Calculated properties

According to HSEsol, Fe2Pd3Au [P4/mmm] has a calculated band-gap energy of 0.00 eV.
At the HISS+SOC level, Re2S7SeW2 [P3m1] shows a calculated band-gap energy of 0.00 eV.
At the hybrid DFT (HSE06) level, Hf2CN [P63/mmc] shows a calculated band-gap energy of 0.00 eV.
At the r²SCAN+rVV10 level, Ga2RhRu [P4/mmm] shows a calculated band-gap energy of 0.00 eV.
At the DD-RSH-CAM level, strontium orthostannate [Pbam] shows a calculated band-gap energy of 5.62 eV. As measured, Sr2SnO4 (Cmce) has an optical gap of 4.6 eV (roughly, at an unstated temperature, by optical absorption).
At the hybrid DFT (HSE06) level, STeZn2 [R3m] shows a calculated band-gap energy of 1.28 eV. In the lab, ZnS0.5Te0.5 (alloy) shows a band gap of 2.36 eV.
According to SCAN, Bi2Se3 [P-421c] has a calculated band-gap energy of 0.94 eV. When Bi2Se3 (rhombohedral, R-3m) is measured, the band gap is 0.3 eV (single crystal).
According to r²SCANh+SOC, BrCl5Cs2Pb2 [Cm] has a calculated band-gap energy of 3.34 eV.